Calculated properties

Q: What does r²SCAN give for triclinic BaGa3SbO5 in P1?
A: The average volume per atom is 16.6 Å³ per atom.

Q: What does r²SCAN give for cubic Cs4SiTe4 in P-43m?
A: The average volume per atom is 48.3 Å³ per atom.
Experiment gives Cs4SiTe4 (P-43n) a volume of 47.64 Å³/atom (293 K, diffraction).